Simulation summary

Formula & Space group & Case & Theory & Remark & Result & measured \\
\hline
Ni$_3$Al$_2$Si$_2$ & R-3m, No. 166 & (0001) face, spin-paired calculation & r2SCAN meta-GGA & - & surface energy 1.2 J/m^2 & - \\
TiP$_2$ & Pnma, No. 62 & - & r2SCAN meta-GGA & - & magnetization M 0.0 μB per atom & - \\
Sr15LaCr15PaO64 & P-4 & - & HSE06 hybrid DFT & - & calculated electronic band gap 2.3 eV & - \\
Sr2Ca7(O2)(OH)16 & C2/m & - & HSE06 hybrid DFT & - & calculated smallest direct gap 4.90 eV; calculated E$_g$^SOC 4.90 eV & - \\
Rb$_3$TlBi$_4$Se$_8$ & R-3m, No. 166 & neutral vacant bismuth site (Va$_{\mathrm{Bi}}$) & r2SCAN+rVV10 & - & ΔM$_{tot}$ per vacancy 1 Bohr magnetons & - \\
V$_2$W$_4$O$_{17}$ & P2/m, No. 10 & - & r2SCAN meta-GGA & - & V/N 14 Å^3/atom & - \\
Mg5Ti3O8 & P-6m2 & (0001) surface & r2SCAN meta-GGA & - & workfunction 4.2 eV & - \\
TaS$_2$ & P6$_3$/mmc, No. 194 & - & r2SCAN meta-GGA & the magnetic order is undecided & magnetization M 0.2 μB per atom & - \\
Be$_3$TaN$_3$ & P6$_3$/mmc, No. 194 & - & r2SCAN meta-GGA & - & calculated electronic band gap 1.7 eV & - \\
SrGa$_2$B$_2$O$_7$ & Cmcm, No. 63 & - & r2SCAN meta-GGA & - & bulk modulus K 92 GPa & - \\
CuInSeS & I2$_1$2$_1$2$_1$, No. 24 & - & HSE06 hybrid DFT & - & calculated smallest direct gap 0.98 eV; calculated E$_g$^SOC 0.94 eV & CuInSeS (alloy, I-42d): band gap = 1.2 eV \\
Zr28Ti8In8Pb6SnC20Bi6 & Cm & no spin & r2SCAN meta-GGA & - & V/N 19 Å^3/atom & - \\
BaTh₂N₃F & Pnma, No. 62 & - & HSE06 hybrid DFT & - & calculated smallest direct gap 2.82 eV; calculated E$_g$^SOC 2.41 eV & - \\
SiTe$_2$ & I4$_1$/acd, No. 142 & spin-paired calculation & r2SCAN+rVV10 & - & density 4.61 g/cc; cohesive energy (E$_{coh}$) 3.34 eV/atom & SiTe2 (phase not stated): density = 4.39 g/cm³ \\
MgFeO$_2$ & Amm2, No. 38 & - & r2SCAN+U & - & density 4.05 g/cc; E$_{compound}$ − E$_{competing}$ phases 66 meV/atom & - \\
SiO2 & R-3 & - & r2SCAN meta-GGA & - & density 1.95 g/cc; E$_{compound}$ − E$_{competing}$ phases 15 meV/atom; cohesive energy (E$_{coh}$) 6.46 eV/atom & SiO2 (amorphous, quartz glass): density = 2210 kg/m³ (293 K); SiO2 (phase not stated): cohesive energy = 433 kcal/mol \\
NaAg$_3$O$_4$ & Pm-3n, No. 223 & neutral vacant oxygen site (Va$_{\mathrm{O}}$) & r2SCAN meta-GGA & - & ΔM$_{tot}$ per vacancy 0.00 Bohr magnetons & - \\
La3Mg3Ni2Cu & P-62m & (21-31) surface, no spin & r2SCAN meta-GGA & - & surface energy 1.0 J/m^2 & - \\
AlSiS & R-3m & - & HSE06 hybrid DFT & - & V/N 23 Å^3/atom & - \\
K$_{12}$Cd$_6$Te$_{11}$ & Cm, No. 8 & - & r2SCAN+rVV10 & - & bulk modulus K 17 GPa & - \\
Sr$_3$TaO$_6$ & P2$_1$/c, No. 14 & - & r2SCAN meta-GGA & - & formation energy -3.0 eV/atom & - \\
Sr$_2$MnGe$_3$(PO$_4$)$_6$ & P-1, No. 2 & - & r2SCANh & - & V/N 12 Å^3/atom & - \\
Y$_2$BeO$_4$ & Pnma, No. 62 & interstitial potassium atom (K$_{\mathrm{i}}$) & r2SCAN, against HSE06's band edges & - & defect donor level below the conduction band edge 1.13 eV; min(E$_T$ − E$_V$, E$_C$ − E$_T$) for the deepest defect level 1.13 eV & - \\
La$_2$NiCu$_2$ & Cmcm, No. 63 & - & r2SCAN meta-GGA & - & density 7.10 g/cc; E$_{compound}$ − E$_{competing}$ phases 15 meV/atom; cohesive energy (E$_{coh}$) 4.27 eV/atom; D(E$_F$) 0.77 per eV per atom & - \\
Nb$_3$Pd$_7$Te$_2$ & Immm, No. 71 & - & DFT (PBEsol) & - & magnetization M 0.0 μB per atom & - \\
Fe$_2$Co$_2$NiAl$_5$ & P4/mmm, No. 123 & (105) face & RPBE & - & ΔE_H (RPBE) -0.55 eV; ΔE_N (RPBE) -0.80 eV; difference in energy of adsorption (H minus N) at the GGA-RPBE level 0.24 eV & - \\
YGe3 & Cmcm & (021) surface & DFT-LDA & - & workfunction 4.7 eV & - \\
Ti$_5$TaW$_3$ & P31m, No. 157 & - & r2SCAN meta-GGA & - & maximum on-site magnetic moment 0.43 Bohr magnetons; saturation magnetic polarisation J$_s$ 0.00 T; magnitude of the spin polarization at the Fermi level 0.00 %; FM stabilisation energy against the most favourable competing order -8 meV per magnetic atom & - \\
alpha-Ca & - & - & r2SCAN+rVV10 & - & magnetization M 0.0 μB per atom & - \\
Ba$_3$Cd$_4$O$_7$ & C2/m, No. 12 & - & r2SCAN meta-GGA & - & magnetization M 0.0 μB per atom & - \\
CuAlSiTe$_4$ & I-4, No. 82 & - & r2SCAN+rVV10 & - & bulk modulus K 41 GPa & - \\
LiBTeO$_5$ & P2$_1$/c, No. 14 & (110) face & r2SCAN meta-GGA & - & surface energy 0.6 J/m^2 & - \\